According to DFT (r2SCAN), SrRh2Ga5 (Immm, No. 71) has a ΔHf of -0.60 eV per atom.

According to DFT (r2SCAN), La3Pd6Al2 (Im-3m, No. 229) has an atomic volume of 20.6 Å^3/atom.

At the DFT (r2SCAN) level, M-type LuTaO4 (C2/c) shows a bulk modulus B of 174 GPa.

According to hybrid DFT (HSE06), GdNpTe4 (Imm2) has a calculated electronic band gap of 0.00 eV.

At the r2SCAN+rVV10 level, Ba3MgTl (Cmcm, No. 63) shows an atomic volume of 43.7 Å^3/atom.

According to hybrid DFT (HSE06), Rh2O3(II)-type In2O3 has a phonon thermal conductivity along a at room temperature from the BTE with HSE06 force constants of 10.82 W/m-K, a κ_lat along the b axis at room temperature from the phonon Boltzmann equation in HSE06 of 10.87 W/m-K, a HSE06 κph(300 K) along the crystallographic c axis from the Peierls–Boltzmann equation of 10.89 W/m-K, a phonon mean free path at 50% cumulative lattice thermal conductivity at room temperature (BTE, HSE06) of 81.3 nm, a mean phonon thermal conductivity κph at room temperature for isotopically pure material (Boltzmann transport, HSE06) of 10.88 W/m-K and a fraction of the scattering of heat-carrying phonons arising from four-phonon (4ph) processes in an HSE06 Boltzmann transport calculation at room temperature of 4.0 %. Measurements on In2O3 (Ia-3) find a thermal conductivity of 15 W/(m K) (single crystal, 300 K) and a thermal conductivity of 13.1 W/(m K) (300 K).

At the r2SCAN+rVV10 level, Cd4TeSe3 (Pmm2, No. 25) shows a calculated Eg (direct) of 0.82 eV.

According to DFT (r2SCAN), the (21-30) surface of Zr5GaSb3 (P63/mcm, No. 193) has a workfunction of 3.89 eV.

At the DFT (r2SCAN) level, Rb2Li2GeO4 (P-1) shows a net magnetic moment μ of 0.00 Bohr magnetons per atom.

At the DFT (PBEsol) level, AuGe4 (Ccce, No. 68) (compare: elements) shows a V_PBEsol of 18.66 Å^3/atom and an E_f (PBEsol) of 0.092 eV per atom.

At the r2SCAN+rVV10 level, ZrGeTe3 (Pnma, No. 62) shows a fraction of lattice thermal conductivity κL retained in 50 nm grains at room temperature in r2SCAN with van der Waals interactions of 69.7 %.

At the DFT (r2SCAN) level, GeSi7 (P-43m, No. 215) shows a crystal density of 2.73 g/cc, a ΔE vs. competing phases of 4 meV/atom and an E_coh of 4.57 eV per atom.

According to r2SCAN+rVV10, MgCdPo2 (R3m, No. 160) has a lattice thermal conductivity along the most conductive direction at room temperature (BTE, r2SCAN) of 2.70 W/m-K and a κL enhancement of the isotopically pure crystal over natural abundance at room temperature in r2SCAN with van der Waals interactions of 0.3 %.

At the r2SCAN+rVV10 level, Mg4MnTe5 (I-4, No. 82) shows a ΔHf of -0.93 eV per atom.

According to r2SCAN+U, Ca2Pd3O8 (C2/m, No. 12) has a modulus of rigidity of 47 GPa and a Young's modulus of elasticity of 125 GPa.

According to PBEsol, with HSE06's band energies, orthorhombic PrScO3 has an acoustic phonon contribution to electron resistivity (to the nearest 5%) of 5 %, an electron momentum relaxation time of 9 fs, a μn from full matrix elements, maximum over axes of 13 cm2/V·s, a thermopower magnitude at an electron density of 10¹⁸ cm⁻³ from the same model of 590 μV K⁻¹, a m*_DOS (electrons, HSE06 bands) of 3.07 m_e and a product of the electron mobility and the 3/2 power of the relative DOS effective mass of 48 cm2/V·s.